{"compound": "Al2TeS4", "space_group": "C2/m, #12", "method": "rev-vdW-DF2", "calculated direct gap Eg,dir [eV]": 1.741}
{"compound": "SnSi3", "space_group": "Pmmn, #59", "system": "uniaxial [010] strain of -3%", "method": "r2SCAN meta-GGA", "average volume per atom [Å³/atom]": 23.0}
{"compound": "K2Pt", "space_group": "Fm-3m", "method": "DFT (PBEsol)", "E_f [eV per atom]": 0.16}
{"compound": "TaAu2Al", "space_group": "P6_3/mmc, #194", "method": "DFT (PBEsol)", "DOS near EF (about ±0.2 eV) [states/eV per atom]": 0.456, "Hill-averaged shear modulus GH [GPa]": 38.85, "E_VRH [GPa]": 108.7, "C11 [GPa]": 226.4, "C12 [GPa]": 189.6, "C13 [GPa]": 120.6}
{"compound": "Ca2NF", "space_group": "Fd-3m", "method": "DFT (PBEsol)", "average volume per atom [Å³/atom]": 15.0}
{"compound": "CdPb2S3", "space_group": "Immm, #71", "method": "WC", "average volume per atom [Å³/atom]": 24.0}
{"compound": "SmGaSe2", "space_group": "Pm, #6", "method": "mBEEF", "remark": "doubtful: it includes the strain energy of another functional's geometry", "E_f [eV per atom]": -1.22}
{"compound": "ZnIn2", "space_group": "I4/mcm, #140", "method": "WC", "DOS near EF (about ±0.2 eV) [states/eV per atom]": 0.366}
{"compound": "Si2GeSn", "space_group": "Fmm2, #42", "system": "uniaxial [001] strain of +0.5%", "method": "DFT (PBEsol)", "elastic strain energy [meV atom⁻¹]": 0.145, "uniaxial stress (+ tensile, − compressive) [GPa]": 0.427}
{"compound": "Ca3ZnO4", "space_group": "Cmmm, #65", "system": "uniaxial [001] strain of -1.6%", "method": "r2SCAN meta-GGA", "a-axis lattice constant [Å]": 6.566, "lattice parameter b [Å]": 9.484, "c-axis length [Å]": 3.251, "density [g/cm^3]": 4.095, "average nearest-neighbor distance [Å]": 2.281, "distance from zinc to the closest atom in its first coordination shell [Å]": 2.223}
{"compound": "CaMg5As4", "space_group": "P-3m1, #164", "system": "(10-10) in-plane biaxial strain of -3%", "method": "HSE12", "average volume per atom [Å³/atom]": 21.4}
{"compound": "ZnPt2In", "space_group": "Pmm2, #25", "system": "(010) in-plane biaxial strain of +1%", "method": "AM05", "calculated bandgap [eV]": 0.00}
{"compound": "In4Ga3Sb7", "space_group": "R3m, #160", "method": "PET-OMAD-S (machine-learned potential)", "Hill-averaged shear modulus GH [GPa]": 22.41, "E_VRH [GPa]": 57.53, "C11 [GPa]": 77.80, "C12 [GPa]": 28.71, "C13 [GPa]": 25.52, "C33 [GPa]": 84.39}
{"compound": "InGaBP3", "space_group": "P3m1, #156", "method": "DFT (PBEsol)", "E_f [eV per atom]": -0.03}
{"compound": "silica", "space_group": "P2_1/c, #14", "system": "(100) in-plane biaxial strain of +1.5%", "measured": "unstrained SiO2 (P42/mnm): highest zone-centre phonon 966.2 cm⁻¹ (Raman)", "method": "DFT (PBEsol)", "remark": "without LO-TO splitting", "highest Γ-point phonon frequency [cm-1]": 1195}
{"compound": "Sc6InN7", "space_group": "Immm, #71", "method": "r2SCAN meta-GGA", "calculated direct gap Eg,dir [eV]": 0.893}
{"compound": "Zr3RuCd2", "space_group": "P4/mmm, #123", "system": "at the lattice parameters of Ti3RuCd2", "method": "r2SCAN meta-GGA", "average nearest-neighbor distance [Å]": 2.798, "average distance from the Zr site to its first coordination shell [Å]": 2.935}
{"compound": "PbCdSn2Te3Se", "space_group": "Pmmm", "method": "DFT (PBEsol)", "ΘD (elastic) [K]": 196.9}
{"compound": "Bi2Sb2SeSTe4", "space_group": "P2/m", "method": "r2SCAN+D3(BJ)", "calculated bandgap [eV]": 0.37}
{"compound": "CsRbCa2Sb2", "space_group": "P4mm, #99", "method": "DFT (PBEsol)", "E_f [eV per atom]": -0.82}
{"compound": "ZrSn2S4Se2", "space_group": "Cm, #8", "system": "(010) in-plane biaxial strain of +1.5%", "method": "PET-OMat-S+D3(BJ) (machine-learned potential)", "remark": "without LO-TO splitting", "highest Γ-point phonon frequency [cm-1]": 317}
{"compound": "Y2ZnAl", "space_group": "Amm2, #38", "method": "r2SCAN meta-GGA", "DOS near EF (about ±0.2 eV) [states/eV per atom]": 0.900, "average vF [10⁵ m/s]": 2.848, "direction-averaged ωp [eV]": 3.092, "(ρλ)_avg over directions [10⁻¹⁶ Ω m²]": 19.26, "ΔE relative to Fm-3m [meV atom⁻¹]": 24.85}
{"compound": "HfSn2S6", "space_group": "P-31m, #162", "method": "HSE06+D3(BJ)", "calculated direct gap Eg,dir [eV]": 1.764}
{"compound": "CoMn2Ni", "space_group": "P4/mmm, #123", "method": "DFT-LDA", "remark": "not the ground state; doubtful", "E_f [eV per atom]": 0.01}
{"compound": "BaSr2Te3", "space_group": "P-3m1, #164", "method": "DFT (PBEsol)", "E_f [eV per atom]": -1.76}
{"compound": "Ni3Sn4", "space_group": "C2/m", "system": "at 10 GPa", "method": "TPSS", "DOS near EF (about ±0.2 eV) [states/eV per atom]": 0.365}
{"compound": "In3AsS2Se4", "space_group": "Cm, #8", "system": "at the lattice parameters of Sb3AsS2Se4", "method": "HSE06+D3(BJ)", "calculated bandgap [eV]": 0.79}
{"compound": "strontium peroxide", "space_group": "C2/c, #15", "measured": "SrO2 (I4/mmm): formation enthalpy -156.4 kcal/mol (single crystal, 298 K)", "method": "r2SCAN meta-GGA", "E_f [eV per atom]": -2.09}
{"compound": "Mg3YAu4", "space_group": "P4/mmm, #123", "system": "at the lattice parameters of Mg3YPd4", "method": "DFT (PBEsol)", "DOS near EF (about ±0.2 eV) [states/eV per atom]": 0.396}
{"compound": "Mo4IrPt3", "space_group": "Amm2", "method": "HSE06 hybrid DFT", "E_f [eV per atom]": -0.38}
{"compound": "kesterite-type CZTSe", "system": "+1% (100) biaxial strain, out-of-plane dimension fixed", "method": "DFT (PBEsol)", "lowest optical phonon frequency at Γ (imaginary shown as negative) [cm-1]": 61.38}
{"compound": "Ca2IrPtN2", "space_group": "Pmmm, #47", "method": "HSE06 hybrid DFT", "remark": "doubtful: it includes the strain energy of another functional's geometry", "E_f [eV per atom]": -0.65}